First-principles data

## Nb4AsP3 (space group Pmm2), -4.5% biaxial strain in the (001) plane
DFT (r2SCAN) results
N(E) within ~0.2 eV of E<sub>F</sub>: 0.183 states/eV per atom
ΔE vs. the undeformed cell: 79.06 meV per atom
average of the two in-plane principal stresses (tension taken as positive): -17.45 GPa

## hexagonal LiNa<sub>2</sub>P (space group P6<sub>3</sub>/mmc)
DFT (r2SCAN) results
atomic volume: 20 Å3/atom

## rhombohedral ordered In<sub>0.4</sub>Al<sub>0.6</sub>N (space group R3m), at 15 gigapascals
DFT (r2SCAN) results
ΔV/V<sub>0</sub>: -7.142 %

## tetragonal silver indium telluride (space group I-42d)
r²SCAN+rVV10 results
atomic volume: 33 Å3/atom
observed: volume = 33.02 Å³/atom (diffraction)

## orthorhombic Pd<sub>2</sub>Pt (space group Cmcm)
DFT (PBEsol) results
remark: without LO-TO splitting
highest-frequency Γ mode without LO–TO splitting: 223 cm^-1

## tetragonal Sn<sub>4</sub>S<sub>5</sub> (space group I4/m), (110)-plane biaxial strain: -1.2%
DFT (PBEsol) results
remark: without LO-TO splitting
highest-frequency Γ mode without LO–TO splitting: 204 cm^-1

## rhombohedral ordered In<sub>0.8</sub>Ga<sub>0.2</sub>N (space group R-3m)
DFT (r2SCAN) results
calculated lowest direct band-gap energy E<sub>dir</sub>: 0.732 eV
observed: In0.8Ga0.2N (alloy, P63mc): band gap = 0.98 eV (film, 10 K, photoluminescence)

## trigonal Ta<sub>3</sub>NaAg<sub>2</sub>O<sub>9</sub> (space group P-3m1)
r²SCAN-L results
remark: doubtful
effective mass of electrons: 0.44 m_e

## Hf4SnC2As (space group P-6m2)
DFT (LDA) results
N(E) within ~0.2 eV of E<sub>F</sub>: 0.249 states/eV per atom

## orthorhombic Zr<sub>2</sub>HfCN<sub>2</sub> (space group Immm)
r²SCAN+SOC results
formation energy: -1.7 eV/atom

## monoclinic Al<sub>2</sub>Cu<sub>3</sub>Ag<sub>2</sub> (space group C2/m)
hybrid DFT (HSE06) results
atomic volume: 14 Å3/atom

## monoclinic Bi<sub>2</sub>AgCuO<sub>4</sub> (space group C2/m)
DFT (r2SCAN) results
formation energy: -0.9 eV/atom